Computed values

crystal & space group & case & functional & result & expt. \\
\hline
Sc2Co3Si & P63/mmc & - & r²SCAN & cell length a 4.984 angstrom; unit-cell edge length c 7.411 angstrom & a = 4.945, c = 7.91 Å \\
magnesium heptaboride (MgB7) & C2/m, No. 12 & Sn_Mg (12-fold site), 1 in every 8 substituted & r²SCAN & ΔE_sub 6.09 eV & - \\
UPO4Cl & Cmcm, No. 63 & - & r²SCAN & magnetization M 0.29 μB per atom & - \\
CrPO5 & Cc, No. 9 & v_O[0] (site 1 of 5), supercell of 28 atoms & GW (G0W0 from r²SCAN) & calculated largest Eg near the Fermi energy 1.990 eV; calculated energy separation between the highest filled and lowest empty states 1.990 eV & - \\